B1WC gives Bi3SbS4Br4 [P1] a theoretical minimum direct band gap of 2.477 eV.

HSE06 hybrid DFT gives Ga2InN3 [I-4m2, tetragonal] (+3% uniaxial deformation along [001]) a theoretical minimum direct band gap of 1.696 eV.

sX-LDA gives Ga3InZn2O8 [R-3m, rhombohedral] a theoretical minimum direct band gap of 3.769 eV.

HSE06 hybrid DFT gives Ca3S2Te [P-3m1, trigonal] a theoretical minimum direct band gap of 2.986 eV.

r2SCAN meta-GGA predicts that KSbSe2 [R-3m] has a theoretical minimum direct band gap of 1.383 eV.

HSE06 hybrid DFT gives gamma-Si3N4 [Fd-3m] (+1.5% uniaxial strain along [111]) a theoretical minimum direct band gap of 4.666 eV. In experiments on unstrained Si3N4 (c (cubic), Fd-3m), the band gap is 4.8 eV.

r2SCAN+D3(BJ) gives In2SSeTe [P2_1/m, monoclinic] (constrained to the Sb2SSeTe lattice) a theoretical minimum direct band gap of 0.664 eV.

DFT-LDA gives chalcostibite copper antimony disulfide [Pnma, orthorhombic] (P = 4 GPa) a theoretical minimum direct band gap of 0.840 eV. In experiments on CuSbS2 (orthorhombic chalcostibite, Pnma) at ambient pressure, the smallest direct gap is 1.41 eV (powder, UV-VIS-NIR diffuse reflectance).

PBEsol0 gives wurtzite CdS [P63mc] (-0.5% uniaxial strain along [1-100]) a theoretical minimum direct band gap of 2.459 eV. As measured, unstrained CdS (hexagonal, P63mc) has a band gap of 2.42 eV.

BEEF-vdW gives In2Cd3O6 [R3m, rhombohedral] (constrained to the Mg3In2O6 lattice) a theoretical minimum direct band gap of 0.355 eV.

HSE06 hybrid DFT gives CdTlNaS2 [C2/m, monoclinic] a theoretical minimum direct band gap of 1.922 eV.

HSE12 predicts that Fr6S2IBr [P-6m2, hexagonal] has a theoretical minimum direct band gap of 2.591 eV.

DSH predicts that Ag2PtNiO4 [P2/m, monoclinic] has a theoretical minimum direct band gap of 2.551 eV.

r2SCANh predicts that Ga4CdSb4S [R3m, rhombohedral] has a theoretical minimum direct band gap of 0.816 eV.

RS-DDH predicts that delta-GaSe [P63mc] (+1% uniaxial strain along [11-20]) has a theoretical minimum direct band gap of 1.796 eV. As measured, GaSe (P63mc) has a band gap of 3.0 eV (film, 2 layers, 77 K, scanning tunnelling spectroscopy).

r2SCAN+rVV10 predicts that AlN [P42/mnm] (at 6 GPa) has a theoretical minimum direct band gap of 4.695 eV. Experimentally, AlN (F-43m) has a smallest direct gap of 5.93 eV (film, spectroscopic ellipsometry).

LDA (VWN) predicts that Ca6S5Se [C2/m] has a theoretical minimum direct band gap of 2.725 eV.

HSE06 hybrid DFT predicts that Sn2ZnHgSb4 [I-4, tetragonal] (P = 4.5 GPa) has a theoretical minimum direct band gap of 0.371 eV.

HISS gives AlZn2AgTe4 [I-42m, tetragonal] a theoretical minimum direct band gap of 2.422 eV, a harmonic average of the effective mass of holes over crystal directions of 0.355 m_0, an arithmetic mean of the Voigt and Reuss shear moduli of 22.79 GPa, an aggregate Young's modulus Y (VRH) of 59.39 GPa, an elastic stiffness c11 of 70.17 GPa and an elastic stiffness c12 of 39.50 GPa.

DD-RSH-CAM gives AlCd2AgTe4 [I-42m, tetragonal] a theoretical minimum direct band gap of 1.976 eV.

HSE06 hybrid DFT gives Tl2Fr2I3Br [Pm, monoclinic] (-2% uniaxial deformation along [001]) a theoretical minimum direct band gap of 3.754 eV.

HSE06 hybrid DFT gives Sb4O7 [P-1, triclinic] (constrained to the Bi4O7 lattice) a theoretical minimum direct band gap of 3.632 eV.

HSE06 hybrid DFT predicts that Cd2SeTe [R3m] (+2% uniaxial strain along [0001]) has a theoretical minimum direct band gap of 0.956 eV.

HSE06 hybrid DFT gives SnMg2Se4 [I-42m, tetragonal] (constrained to the Mg2GeSe4 lattice) a theoretical minimum direct band gap of 2.733 eV.